At the HSE06 level, monoclinic Tb₂SnSe₄ [P2/m] shows a strongest infrared line in HSE06 of 117 cm⁻¹, a strength of the strongest infrared line in HSE06 of 594 km/mol per formula unit, a strength per volume of all the infrared lines in HSE06 of 12.37 km/mol per Å³, a share of the strongest infrared line in the strength of all, in HSE06 of 23 % and a highest vibration at Γ, without the longitudinal shift, in HSE06 of 175 cm⁻¹.
At the HSE06 level, CaC2-type BaO₂ shows a strongest infrared line in HSE06 of 156 cm⁻¹, a strength of the strongest infrared line in HSE06 of 631 km/mol per formula unit, a strength per volume of all the infrared lines in HSE06 of 18.35 km/mol per Å³, a share of the strongest infrared line in the strength of all, in HSE06 of 69 % and a highest vibration at Γ, without the longitudinal shift, in HSE06 of 960 cm⁻¹. As measured, it has a highest zone-centre phonon of 843 cm⁻¹ (powder, Raman).
At the HSE06 level, tetragonal Bi₂NiO₆ [P4₂/mnm] (remark: with a line 99% as strong at 569 cm⁻¹) shows a strongest infrared line in HSE06 of 419 cm⁻¹.